As₂In₄NP in R3m, #160, uniaxially strained by -1% along [11̄00] / r2SCAN (remark: without LO-TO splitting) / ω_max(Γ): 504 cm⁻¹
TaCu5 in P4/mmm / PBEsol (remark: without LO-TO splitting) / ω_max(Γ): 254 cm⁻¹
B₂Fe₃Pd in Fmm2, #42 / r2SCAN (remark: without LO-TO splitting) / ω_max(Γ): 497 cm⁻¹
CSY₂ in R3m, #160 / PBEsol (remark: without LO-TO splitting) / ω_max(Γ): 491 cm⁻¹
AuCu I, uniaxially strained by -0.8% along [001] / EAM (force field) (remark: without LO-TO splitting) / ω_max(Γ): 198 cm⁻¹
AlSi₂Y₂ in Immm, #71, under biaxial strain of +1% in the (001) plane / r2SCAN (remark: without LO-TO splitting) / ω_max(Γ): 352 cm⁻¹
In₆Ir in P4/mmm, #123 / HSE06 (remark: without LO-TO splitting) / ω_max(Γ): 158 cm⁻¹
Cl₆LiNa₂Rh in R3, #146 / PET-OMat-S+D3(BJ) (machine-learned potential) (remark: without LO-TO splitting) / ω_max(Γ): 321 cm⁻¹
AlAsBSb in R3m, #160 / PBEsol (remark: without LO-TO splitting) / ω_max(Γ): 538 cm⁻¹
CaF2-type CoSi₂ / HSE03 (remark: without LO-TO splitting) / ω_max(Γ): 348 cm⁻¹
GeSi₄Sn₃ in Pmm2, #25, +1.6% biaxial strain in (010), no Poisson relaxation / PBEsol (remark: without LO-TO splitting) / ω_max(Γ): 411 cm⁻¹
α-ThSi2-type LaGe2 in I41/amd / r2SCAN (remark: without LO-TO splitting) / ω_max(Γ): 202 cm⁻¹
Li2AuCu3 in P4/mmm / HSE06 (remark: without LO-TO splitting) / ω_max(Γ): 425 cm⁻¹
Cs₃F₃O₃W in R3, #146 / r2SCAN (remark: without LO-TO splitting) / ω_max(Γ): 914 cm⁻¹
GeLa₄Ru₄Si₃ in I4mm, #107, under 0.5 GPa pressure / PBEsol (remark: without LO-TO splitting) / ω_max(Γ): 358 cm⁻¹
LiNbO₃ in P4mm, #99 / PBEsol (remark: without LO-TO splitting) / ω_max(Γ): 747 cm⁻¹; vs expt.: LiNbO3 (R-3): highest zone-centre phonon = 738 cm⁻¹ (powder, Raman scattering)